- Pb4Al2TaNbO12 in I4/mmm: MACE-MPA-0 (machine-learned potential) c$_{44}$ 101.7 GPa
- HgIn in R-3m, -0.75% biaxial strain in the (0001) plane: PET-OMAD-S (machine-learned potential) cell volume per atom 24 Å³ per atom [expt.: unstrained HgIn (R-3m): volume 24.34 Å³/atom (diffraction)]
- monoclinic Si$_2$GeN$_4$ in P2$_1$/m, -2% axial strain in the [010] direction: DFT-PBEsol (remark: without LO-TO splitting) highest optical phonon frequency at Γ 1023 cm-1
- orthorhombic Pd$_2$Au in Cmcm, P = 8 GPa: r2SCAN+rVV10 DOS within ~0.2 eV of E$_F$ 1.097 states/eV per atom
- trigonal Hf$_3$Ta$_2$Se$_8$Te$_2$ in P3m1, P = 2 GPa: r2SCAN+D3(BJ) volumetric strain -5.058 %
- trigonal Cd$_4$Mg$_4$Te$_7$Se in P3m1: DFT-PBEsol cell volume per atom 33 Å³ per atom
- Cs2RbSn3I9 in P-3m1: DFT-PBE a-axis lattice constant 8.877 angstrom, unit-cell edge length c 10.87 angstrom, density ρ 4.141 g cm⁻³, mean distance to the closest neighbouring atom 3.393 angstrom
- fluorite-type Al$_2$Cu: MACE-MPA-0 (machine-learned potential) B$_0$ 99 GPa [expt.: Al2Cu (I4/mcm): bulk modulus 113.4 GPa (4.2 K, ultrasonic pulse-echo)]
- orthorhombic Au$_3$CuSn$_4$ in Pmma: LDA (VWN) DOS within ~0.4 eV of E$_F$ 0.366 states/eV per atom
- trigonal Ga$_3$AlP$_4$ in P3m1, -2% axial strain in the [0001] direction: rSCAN hole effective mass m$_h$* harmonically averaged over directions 0.290 mₑ, energy difference ΔE with respect to the unstrained lattice 4.870 meV atom⁻¹, σ (uniaxial, tension positive) -3.752 GPa
- zinc-blende CdS in F-43m, +2% uniaxial strain along [111], other dimensions held: DFT-PBE (remark: without LO-TO splitting) highest optical phonon frequency at Γ 210 cm-1 [expt.: CdS (F-43m): highest zone-centre phonon 246 cm⁻¹ (film, 4.1 nm, 100 K, in situ resonant Raman)]
- rhombohedral In$_2$GaAl$_2$P$_5$ in R3m, +2.4% axial strain in the [1$\bar{1}$00] direction: DFT-HSE06 calculated lowest direct bandgap 1.821 eV
- cubic SbAs (antimony arsenide) in Pm$\bar{3}$m: DFT-PBEsol formation energy from the elements 0.3 eV atom⁻¹
- orthorhombic ScNbSi$_2$ in Pmc2$_1$: DFT-PBEsol (remark: doubtful: it includes the strain energy of another functional's geometry) formation energy from the elements -0.8 eV atom⁻¹
- B2NSb in C2/m: DFT-r2SCAN (remark: doubtful) DOS within ~0.2 eV of E$_F$ 0.077 states/eV per atom
- α-LiAlO2 in R-3m, -0.75% biaxial strain in the (0001) plane: r2SCAN+D3(BJ) average electron effective mass 0.53 mₑ
- hexagonal In$_2$TeSe in P6$_3$mc: rSCAN average electron effective mass 0.10 mₑ
- trigonal Ta$_5$VC$_6$ in P$\bar{3}$m1, +3% axial strain in the [11$\bar{2}$0] direction: DFT-PBE calculated VBM–CBM gap 0.0 eV
- trigonal Nb$_3$CN$_2$ in P$\bar{3}$m1: DFT-PBE (remark: doubtful: it includes the strain energy of another functional's geometry) formation energy from the elements -0.9 eV atom⁻¹
- orthorhombic Zr$_2$TaNbN$_4$ in Pmm2, (001) plane strained biaxially by +1%: PET-MAD-S 1.6 (machine-learned potential) energy difference ΔE with respect to the unstrained lattice 3.864 meV atom⁻¹, average in-plane normal stress (+ tensile, − compressive) 5.402 GPa
- rhombohedral KLiTa$_2$O$_6$ in R3m: SevenNet-0 (machine-learned potential) formation energy from the elements -2.3 eV atom⁻¹
- cubic Fe$_3$Pt in Pm$\bar{3}$m: DFT (LDA) (remark: doubtful) cell volume per atom 11 Å³ per atom
- trigonal PbSi$_2$CGe$_2$ in P3m1: PET-OMAD-S (machine-learned potential) cell volume per atom 18 Å³ per atom
- Co4W4Si7 in I4/mmm: DFT-PBE net magnetic moment μ 0.0 μ_B/atom
- rutile hafnium oxide in P4$_2$/mnm: GW (G₀W₀@PBE) calculated VBM–CBM gap 5.8 eV [expt.: HfO2 (phase not stated): band gap 5.6 eV]
- rhombohedral Sb$_3$GaAs$_4$ in R3m: DFT-PBE (remark: doubtful) unit-cell edge length c 62.42 angstrom
- orthorhombic lithium indium diselenide: PBEsol+D3 average electron effective mass 0.21 mₑ
- orthorhombic InAlPAs in Pmm2, -2% axial strain in the [100] direction: DFT-PBEsol hole effective mass m$_h$* harmonically averaged over directions 0.177 mₑ, energy difference ΔE with respect to the unstrained lattice 2.974 meV atom⁻¹, σ (uniaxial, tension positive) -1.981 GPa
- rhombohedral Y$_2$LuScO$_6$ in R3, R3-ordered, unlike-pair fraction 23%: DFT-PBE density ρ 5.971 g cm⁻³, mean distance to the closest neighbouring atom 2.163 angstrom, a-axis lattice constant 5.652 angstrom, unit-cell edge length c 29.78 angstrom
- Sn$_2$SSe$_3$, nanosheet: MS2 electron affinity (EA) 5.2 eV
- orthorhombic SrTiPt$_2$Ga$_2$ in Imm2, P = 0.5 GPa: WC calculated VBM–CBM gap 0.0 eV
- delta′-LiAl$_3$, +1.5% axial strain in the [111] direction: DFT-PBEsol a-axis lattice constant 4.020 angstrom, density ρ 2.248 g cm⁻³, mean distance to the closest neighbouring atom 2.825 angstrom, min. Li–1NN distance 2.825 angstrom, maximum distance from Li to its first-shell neighbors 2.860 angstrom, average transverse strain -0.369 % [expt.: unstrained LiAl3 (δ' (L1_2), Pm-3m): a = 4.01 Å (precipitate in Al-Li alloys)]